Calculated properties

When S₇Sn₄Te (R3m, #160) is calculated with BLYP, the volume per atom is 27.9 Å3/atom.
We ran PET-MAD-S 1.6 (machine-learned potential) on As₄MgSi₂Zn (Pc, #7) and found that its E_form is -0.33 eV/atom.
When GeSi₂Sn (Cc, #9) (-1% uniaxial deformation along [001]) is calculated with HSEsol, the theoretical lowest direct band-gap energy E_dir is 0.924 eV, the E(ε) − E(0) is 0.987 meV per atom and the uniaxial stress (tension positive) is -1.350 GPa.
We ran PET-MAD-S 1.6 (machine-learned potential) on Mg5ZnO6 (P4/mmm) (at 3 GPa) and found that its mean κ_lat (T = 300 K) is 23.59 W m⁻¹ K⁻¹, its lattice thermal conductivity perpendicular to the c axis at 300 K is 26.41 W m⁻¹ K⁻¹, its phonon thermal conductivity along the c-axis at 300 K is 17.95 W m⁻¹ K⁻¹ and its directionally averaged lattice thermal conductivity at 300 K without isotope scattering is 25.21 W m⁻¹ K⁻¹.
When AlBaF₆ (Fm3̄m, #225) is calculated with SevenNet-l3i5 (machine-learned potential), the volume per atom is 21.2 Å3/atom.
We ran MS0 on CdPtRhZn (Pmmm, #47) and found that its volume per atom is 15.0 Å3/atom.
We ran PET-MAD-S 1.6 (machine-learned potential) on AlCaHfIr (F4̄3m, #216) and found that its volume per atom is 17.9 Å3/atom.
When B₂BaRh₃ (P6/mmm, #191) (-2% biaxial strain parallel to (0001)) is calculated with DFT-r2SCAN, the theoretical band gap is 0.00 eV.
We ran DFT (LDA) on C15 HfV₂ and found that its theoretical band gap is 0.00 eV. In the lab, it shows a band gap of 0 eV (C15 Laves (MgCu2 type), a metal, no gap).
We ran DFT-PBEsol on Ir₂Ru (P3̄m1, #164) and found that its DOS within ~0.2 eV of E_F is 0.903 states/eV per atom, its mean Fermi speed is 6.481 10⁵ m/s, its Voigt–Reuss–Hill shear modulus is 243.2 GPa, its Young's modulus (Voigt–Reuss–Hill average) is 600.6 GPa, its elastic modulus C11 is 735.6 GPa and its elastic modulus C12 is 220.0 GPa.
We ran r2SCANh on GaInN₂ (P3m1, #156) (-1% uniaxial deformation along [0001]) and found that its theoretical band gap is 1.42 eV. Experimentally, In0.5Ga0.5N (alloy, wurtzite, P63mc) has a band gap of 1.75 eV (film, 295 K, optical absorption).
When BrCs₂I₃Sn (Immm, #71) is calculated with DFT-r2SCAN, the electron effective mass is 0.15 mₑ.